Calculated properties

V₂Ba₃O₇ (I4/mmm), spins ferromagnetic; r²SCAN; average volume per atom 13.8 Å³/atom
Sb2O3 (P21/m), at 4 GPa; PET-OMat-S+D3(BJ) (machine-learned potential); average volume per atom 15.3 Å³/atom [observed: Sb2O3 (Fd-3m) at ambient pressure: volume = 17.17 Å³/atom (diffraction)]